DFT results

r²SCAN gives Sc3RuRh2Ga3 in P-62m a mean atomic volume of 16.5 Å3/atom.
GGA-PBEsol gives the cerium gallium aluminum silicide Ce₂GaAl₄Si in #38 a mean atomic volume of 19.3 Å3/atom.
HSE predicts that double perovskite Ba2MoNiO6 in Fm-3m (remark: not the ground state) has a mean atomic volume of 13.0 Å3/atom. When Ba2MoNiO6 (Fm-3m) is measured, the volume is 13.03 Å³/atom (diffraction).
HSE predicts that Hf₃ZrNi₄Ga₂Sb₂ in #5 has a mean atomic volume of 17.6 Å3/atom.
r²SCAN predicts that ordered Cd₀.₅Hg₀.₅Se in #123 has a mean atomic volume of 23.5 Å3/atom.
GGA-PBEsol gives La2Y2PtCu3 in Pmm2 (Pmm2 order with 25% unlike pairs) a mean atomic volume of 22.5 Å3/atom.
GGA-PBEsol gives KAlSiO₄ in #82 (-0.5% biaxial strain parallel to (001)) a mean atomic volume of 15.4 Å3/atom. Experiment gives unstrained KAlSiO4 (P63) a volume of 14.32 Å³/atom (diffraction).
r²SCAN predicts that Pt8Cd in I4/mmm has a mean atomic volume of 15.7 Å3/atom.